With optB86b-vdW, we obtain for HfW17S36 [P-6m2, #187] a density ρ of 7.56 g cm⁻³, an energy relative to competing phases of 29 meV/atom and a Fermi-level density of states of 0.14 per eV per atom.

Calculations on Fe2Ni13Te [P4/mmm, #123] with r2SCAN meta-GGA yield a net magnetization of 0.91 μB per atom.

Calculations on Zn23Cr7TiSnN32 [Cm, #8] with HSE06 hybrid DFT yield a theoretical energy band gap of 2.02 eV.

With r2SCAN+D4, we obtain for BiZnO2F [P4mm, #99] a bulk modulus B of 74 GPa.

Calculations on KPtAsS2 [P21, #4] with r2SCAN meta-GGA yield a splitting between the spin-up and spin-down conduction band minima of 0.00 eV, an energy of the next band above the CBM at the same k-point, relative to the CBM of 0.83 eV, a minimum splitting between the top two valence bands near the VBM of 0.00 eV, a mh* along the lightest direction of 1.23 m0, a hole effective mass in the heaviest direction of 4.73 m0 and a depth of the highest opposite-spin valence state below the valence band maximum of 0.00 eV.

Calculations on LaTaO4 [C2/c] with HSEsol yield an εs of 19.1. Experiment gives LaTaO4 (monoclinic P21/c) a static permittivity of 21.2 (ceramic, 300 K, infrared reflectivity fit).

With r2SCAN meta-GGA, we obtain for Sc6(CN2)3N4 [C2/m, #12] a net magnetization of 0.00 μB per atom.

With r2SCAN meta-GGA, we obtain for Fe23B6 [Cmmm, #65] a bulk modulus B of 197 GPa.

Calculations on TaNb3O6 [R-3] with r2SCAN meta-GGA yield an average volume per atom of 13.7 A^3/atom.

Calculations on the (20-1) surface of Nb5S8 [C2/m] with r2SCAN+rVV10 yield a γ_surf of 0.39 J/m^2.

Calculations on a Tl-on-Pb substitution in Pb3CdI8 [P63mc, #186] with the study of a defect (r2SCAN+rVV10, along one configuration coordinate) yield an acceptor-related photoluminescence bandwidth (room temperature) of 0.39 eV and a total Huang-Rhys (HR) factor of the defect centre of 47.3.

With r2SCAN meta-GGA, we obtain for Ta2Co5Ir [P4/mmm] a net magnetization of 0.46 μB per atom.